Task: estimate the LDA result for triclinic Na₂Be₄(B₂O₅)(BO₃)₂ in #1.
Answer: formation energy -2.79 eV per atom

Q: What does BEEF-vdW give for tetragonal La₁₀OSe₁₄ in #142?
A: The volume is 27.6 Å³ per atom.
When it is measured, the volume is 26.70 Å³/atom (293 K, diffraction).

Task: estimate the SCAN result for trigonal ZrSeS in #156.
Answer: volume 25.0 Å³ per atom

Task: estimate the r²SCANh result for tetragonal Zr₂Co in #140 (remark: in its own antiferromagnetic order).
Answer: net magnetic moment 0.00 μB per atom

Q: What does r²SCANh give for hexagonal Zr₅Ge₃ in #193?
A: The net magnetic moment is 0.00 μB per atom.

Task: estimate the G0W0@r²SCAN result for tetragonal Pb₃O₄ in #135 (at the r2SCAN geometry).
Answer: computed band gap 2.55 eV
As measured, it has a band gap of 2.25 eV (red lead).

Task: estimate the PBEsol, harmonic, on the crystal relaxed again in that result for monoclinic Na₂Ti₃O₇ in #11 (remark: without LO-TO splitting).
Answer: highest zone-center phonon frequency 891 cm⁻¹

Task: estimate the r²SCANh result for orthorhombic BaY₂ZnO₅ in #62 (remark: of the electrons alone, at long wavelengths).
Answer: refractive index 2.00 and birefringence 0.0184

Q: What does PBE+D3 give for monoclinic GdCd₄O(BO₃)₃ in #8?
A: The lattice constant a is 7.963 Å, the lattice constant b is 15.784 Å, the lattice constant c is 3.540 Å and the cell angle β is 100.10 degrees.

Task: estimate the r2SCAN result for monoclinic AlBr₃ in #14.
Answer: formation energy -1.25 eV per atom
Experiment gives AlBr3 (P21/c) a formation enthalpy of -527.2 kJ/mol (monoclinic, 298 K).

Q: What does rVV10 give for orthorhombic CsYCdSe₃ in #63?
A: The formation energy is -1.37 eV per atom.

Q: What does OFR2 give for ZrPt in Cmcm?
A: The volume is 18.9 Å³ per atom.
Measurements on ZrPt (Pm-3m) find a volume of 18.13 Å³/atom (diffraction).

Q: What does r²SCAN+D4 give for V₂CAs MAX phase?
A: The net magnetic moment is 0.00 μB per atom.

Q: What does r²SCANh give for CuH in P63mc?
A: The lattice constant a is 2.837 Å and the lattice constant c is 4.542 Å.
In experiments on CuH (P63mc), a = 2.893, c = 4.614 Å (wurtzite).

Task: estimate the HSE06+D3 result for nine-layer rhombohedral BaRuO₃.
Answer: spin moment of Ru 1.18 μB

Task: estimate the r2SCAN result for Y-CsSnI₃.
Answer: lattice constant a 10.611 Å, lattice constant b 4.774 Å and lattice constant c 17.947 Å
In experiments on CsSnI3 (Pnma), a = 10.35, b = 4.763, c = 17.684 Å (300 K, X-ray diffraction, on the paper's own axes).